First-principles data

Within PBE0, Ga3PAsSb in P3m1 is found to have a computed bandgap of 1.11 eV.

Al3YLa2O9 in Cmmm (under biaxial strain of +1% in the (001) plane) was studied in DFT-PBE, where its computed bandgap equals 3.07 eV.

InPtRuSb in Cm was studied in DFT (r2SCAN), where its computed bandgap equals 0.00 eV.

Within r2SCAN+SOC, ZrHfSiGeO8 in I-4 is found to have a computed bandgap of 4.60 eV.

Within PBE0, InAgCs2Cl6 double perovskite in Fm-3m is found to have a computed bandgap of 3.01 eV.

Within vdW-DF2, hcp Hf in P63/mmc is found to have a computed bandgap of 0.00 eV. As measured, it has a band gap of 0 eV (a metal, no gap).

Ba2SrSi6N2O12 in P3 (at 3 GPa) was studied in HSE06@PBE, where its computed bandgap equals 6.48 eV.

MoSeTe in P-3m1 (-3.6% biaxial strain in the (0001) plane, other dimensions held) was studied in DFT-PBEsol, where its computed bandgap equals 0.31 eV.